WS2 (P63/mmc), -1% biaxial strain in the (0001) plane by GFN1-xTB (tight binding) => volume 16.8 Å³ per atom; vs experiment: unstrained WS2 (P63/mmc): volume = 17.68 Å³/atom (diffraction)